Calculated properties

- TiGeMoO6 (space group C2/m): r2SCAN+U volume 10.4 Å³ per atom
- lanthanum bismuth palladium sulfide LaBiPdS5 (space group P21/c): r2SCAN+rVV10 volume 22.0 Å³ per atom
- Ca2NiMoO6 (space group P21/c): r2SCAN volume 11.3 Å³ per atom
- CoRuO2(BO3) (space group P-1): r2SCAN+U volume 9.6 Å³ per atom
- intermetallic NiPt (space group Pmma), non-spin-polarized: r2SCAN volume 12.9 Å³ per atom
- scandium boride ScB (space group R-3m): r2SCAN volume 13.6 Å³ per atom
- Hf2CO2 (space group Pmn21): r2SCAN+rVV10 volume 12.3 Å³ per atom
- zinc iron aluminum telluride ZnFeAl2Te6 (space group P-1): r2SCAN+rVV10 volume 31.7 Å³ per atom
- BiPtS3 (space group P-1): r2SCAN+rVV10 volume 23.8 Å³ per atom
- intermetallic Ta3V (space group Pm): r2SCAN volume 17.1 Å³ per atom
- Zr6MnRu3Al2O2 (space group P4mm): r2SCAN volume 15.7 Å³ per atom
- tin ruthenium selenide SnRu2Se4 (space group P1): r2SCAN+rVV10 volume 19.6 Å³ per atom
- niobium manganese phosphide Nb3MnP4 (space group P-6m2): r2SCAN+rVV10 volume 15.6 Å³ per atom
- molybdenum germanide Mo3Ge2 (space group Cmme): r2SCAN volume 15.1 Å³ per atom
- tungsten aluminum arsenide WAl2As4 (space group P21): r2SCAN+rVV10 volume 20.1 Å³ per atom
- YGe2N3 (space group P6322): r2SCAN volume 14.1 Å³ per atom
- Ba2OTe (space group P4/nmm): r2SCAN+rVV10 volume 31.7 Å³ per atom [measured: volume 31.49 Å³/atom (200 K, diffraction)]
- scandium vanadium nitride Sc2VN3 (space group Immm): PBEsol volume 10.1 Å³ per atom
- Ba4CuN3 (space group P-1): r2SCAN volume 27.2 Å³ per atom
- intermetallic V3Tc3MnRu (space group R3m): r2SCAN+rVV10 volume 13.4 Å³ per atom
- yttrium ruthenium antimonide Y3RuSb6 (space group P21): r2SCAN+rVV10 volume 27.4 Å³ per atom
- CsFe3V2O10 (space group R3): r2SCAN+U volume 15.6 Å³ per atom
- YCu5O4 (space group P2/c): r2SCAN volume 13.2 Å³ per atom
- AuNbSe4 (space group C2/m): r2SCAN+rVV10 volume 23.2 Å³ per atom
- calcium iron ruthenium silicide Ca3Fe4Ru2Si6 (space group C2/m): r2SCAN volume 16.4 Å³ per atom
- intermetallic MgCu2Ag (space group P3): r2SCAN volume 14.9 Å³ per atom
- rubidium chromium selenide Rb3Cr2Se4 (space group C2/c): r2SCAN+rVV10 volume 31.4 Å³ per atom
- AlSn2Se5F (space group C2/m): r2SCAN+rVV10 volume 24.6 Å³ per atom
- nickel gallium germanide Ni3Ga2Ge (space group P-62m): r2SCAN volume 14.1 Å³ per atom
- beta-KrF2: r2SCAN volume 20.3 Å³ per atom
- yttrium copper oxide Y2Cu2O5 (space group P21/m): r2SCAN+U volume 13.8 Å³ per atom [measured: Y2Cu2O5 (Pna21): volume 13.05 Å³/atom (diffraction)]
- niobium tungsten sulfide NbWS5 (space group P63mc): r2SCAN+rVV10 volume 18.6 Å³ per atom